Simulation summary

crystal; symmetry; case; theory; remark; result; experiment
Ta₃W₂Mo; P2/m; -; PBEsol; -; lowest Γ-point phonon frequency excluding acoustic modes (imaginary reported as negative) 99.84 cm⁻¹; -
MoTlO₄; Cmmm; -; rMS-RPBEl; -; net magnetization 0.16 Bohr magnetons per atom; -
ScPt5P; P4/mmm; neutral Pt-on-Sc antisite, 28-atom cell; BEEF-vdW; -; average DOS within approximately ±0.4 eV of the Fermi level 0.467 states/eV per atom; -
In2NAs; Pmc21; (110) surface, 16.9 Å film; r2SCAN; -; "average nearest-neighbour interatomic distance 2.263 Å; extent of the slab's atomic coordinates along the surface normal 15.72 Å; shortest interatomic contact 2.035 Å"; -
GeSi12C3; Cm; -; r2SCAN; -; average DOS within approximately ±0.4 eV of the Fermi level 0.102 states/eV per atom; -
CaYAgIn; F4̄3m; silicon-for-indium substitution, 1 in 8; PET-OMAD-S (machine-learned potential); -; substitution energy -0.33 eV; -
Mg₅GaSn; P4/mmm; -; AM05; doubtful; average DOS within approximately ±0.4 eV of the Fermi level 0.288 states/eV per atom; -
Ru₂Co(112̄0) slab; P6̄m2; 7.9 Å film; r²SCAN+rVV10; -; net magnetization 0.97 Bohr magnetons per atom; -
IrPt(100) slab; P4/nmm; 6.8 Å film; HISS+SOC; -; computed energy gap 0.00 eV; -
IrNiCu₂; P4mm; -; PBEsol; -; "average DOS within approximately ±0.2 eV of the Fermi level 1.019 states/eV per atom; average band velocity magnitude at EF 2.856 10⁵ m/s; Voigt–Reuss–Hill shear modulus 90.64 GPa; VRH-averaged elastic modulus E 239.4 GPa; elastic constant C11 366.0 GPa; elastic constant C12 150.6 GPa"; -
perovskite cadmium metastannate(001) slab; -; 11.0 Å film; HSE06; -; computed energy gap 2.25 eV; bulk CdSnO3 (Pnma): band gap 3.0 eV (powder)
Ba₃Pd₂Zn₄; C2/m; -; MVS; -; computed energy gap 0.00 eV; -
Ni₆PtGe₄; P3m1; indium-for-germanium substitution (site 1 of 4), 1 in 12; r²SCAN+rVV10; -; substitution energy -0.03 eV; -
stannite-type Cu₂HgGeS₄; -; molybdenum-for-mercury substitution, 1 in 4; r2SCAN; doubtful: the moment doesn't fit the electron count, so bands are partly filled on this k-mesh; computed HOMO-LUMO gap 0.000 eV; -
Cs₅HBr₄; Fmmm; -; r2SCAN; -; "a-axis lattice constant 7.237 Å; b 7.238 Å; lattice parameter c 35.81 Å"; -
vanadium(III) chloride; R3̄; two-dimensional (2D) nanosheet, 1 layer; vdW-DF2; -; net magnetization 0.50 Bohr magnetons per atom; -
Ba₃Sr₃La₂In₈; I4/mmm; -; PBEsol; doubtful: the cell and its end members may not have kept one structure; enthalpy of mixing ΔH_mix from the P4/mmm end members Sr₃LaIn₄ and Ba₃LaIn₄ 0.606 meV/atom; -
HfPt₃Se₈; C2/m; -; HSE06+D3; -; computed energy gap 0.80 eV; -
Ti4MoC4; I4/m; (001) surface, 6.5 Å film; HSEsol+SOC; -; average DOS within approximately ±0.2 eV of the Fermi level 0.320 states/eV per atom; -
SrPt2In2; P21/m; -; r2SCAN; -; shortest interatomic contact 2.669 Å; -
ScBiSb₂Te₆; Cm; neutral missing antimony atom (site 2 of 2), 30-atom cell, from the pure elements; HSE06+D3(BJ); doubtful: it includes the strain energy of another functional's geometry; formation energy 2.38 eV; -
CaPd₂Ag₄; I4/mmm; neutral silver on the palladium site, 28-atom cell, from the pure elements; PET-MAD-S 1.6 (machine-learned potential); -; formation energy 0.33 eV; -
Ba2Pt2Ga3Sn; P1; -; LDA; -; average DOS within approximately ±0.4 eV of the Fermi level 0.509 states/eV per atom; -
Fr2CuF6; Fm-3m; -; r²SCAN+rVV10; -; "average DOS within approximately ±0.4 eV of the Fermi level 0.312 states/eV per atom; DOS spin polarization near EF 99.60 %; highest spin magnetic moment among all atomic sites 0.623 Bohr magnetons"; -